DFT results

- trigonal Al₂PSb (space group #156): DFT-PBE volume 25.2 Å^3/atom
- hafnon (HfO₄Si): DFT (r2SCAN) volume 10.7 Å^3/atom [experiment: volume 10.73 Å³/atom (diffraction)]
- cubic AlCu₂Ti (space group #225): DFT (r2SCAN) volume 13.4 Å^3/atom [experiment: volume 13.66 Å³/atom (diffraction)]
- tetragonal Mo₂Ta (space group #139): DFT (LDA) volume 15.7 Å^3/atom
- tetragonal LaPbSn₂ (space group #123): DFT-PBEsol volume 27.4 Å^3/atom
- tetragonal In₂PSb (space group #115): DFT-PBE volume 31.5 Å^3/atom
- hexagonal Lu (space group #194): DFT-PBE volume 29.1 Å^3/atom [experiment: volume 29.50 Å³/atom (diffraction)]
- CuAu-ordered Ga2PAs (space group P-4m2), +2.25% biaxial strain in the (001) plane: DFT (r2SCAN) volume 22.2 Å^3/atom